{"compound": "Al4CuScGe2", "space_group": "R-3m", "system": "+3.6% shear strain between [0001] and [11-20]", "method": "AM05", "density of states within about 0.2 eV of the Fermi level [states/eV per atom]": 0.202}
{"compound": "double perovskite Ba2MgWO6", "space_group": "Fm-3m", "method": "PET-OMAD-S+D3(BJ) (machine-learned potential)", "bulk modulus [GPa]": 139, "observed": "bulk modulus 137 GPa (powder, high-pressure equation of state)"}
{"compound": "PdPt4", "space_group": "C2/m", "system": "at 12 GPa", "method": "DFT (r2SCAN)", "longest distance from Pd to its first shell of neighbours [Å]": 2.752, "change in volume [%]": -4.120}
{"compound": "Pt3NiTe4", "space_group": "Fmmm", "method": "DFT (r2SCAN)", "density of states within about 0.2 eV of the Fermi level [states/eV per atom]": 0.137}